trigonal Al3As2Sb (11-20) (No. 156), 4.1 Å thin film by PBEsol => ionization potential 5.48 eV
tetragonal ordered Ba0.5Sr0.5TiO3 (No. 99), neutral vacant oxygen site (site 1 of 4), 30-site supercell, all Δμ = 0 relative to the elemental phases by SevenNet-0 (machine-learned potential) => formation energy 4.99 eV
hexagonal hafnium(IV) carbide (0001) (No. 194), 9.3 Å thin film by PBEsol => electron affinity 3.71 eV
trigonal ordered Cd0.5Hg0.5S0.5Se0.5 (No. 156) by LAK => calculated widest gap near the Fermi level 0.513 eV, calculated gap between filled and empty levels 0.513 eV
triclinic ordered Ga1.5Al1.5N2As (No. 1), silicon replacing nitrogen (site 3 of 4), 1/8 substitution by PBE => lattice constant a 3.506 Å, lattice constant b 5.939 Å, change in volume per atom 5.498 %
orthorhombic CaBi2 (No. 63) by MACE-MPA-0 (machine-learned potential) => volume 32.0 Å³/atom [lab value: volume 30.82 Å³/atom (diffraction)]
monoclinic ordered Sn0.5Si0.25Ge0.25S2 (No. 5) by PBEsol => volume 24.5 Å³/atom
C40 chromium disilicide, tin replacing silicon, 1/18 substitution by RPBE => calculated widest gap near the Fermi level 0.282 eV, calculated gap between filled and empty levels 0.282 eV [lab value: undoped CrSi2 (P6222): band gap 0.3 eV (300 K)]
HfTi2VO8 (P-1) by PBEsol => volume 10.7 Å³/atom
Li7AgAuN3 (R3m) by PBE => bulk modulus 65 GPa
Ta2Si (Fm-3m), neutral Si vacancy, 24-atom cell by PW91 => density of states within about 0.4 eV of the Fermi level 0.714 states/eV per atom
cubic Si4GeC3 (No. 215), nitrogen replacing germanium, 1/4 substitution by RPBE (remark: doubtful: it includes the strain energy of another functional's geometry) => substitution energy -4.24 eV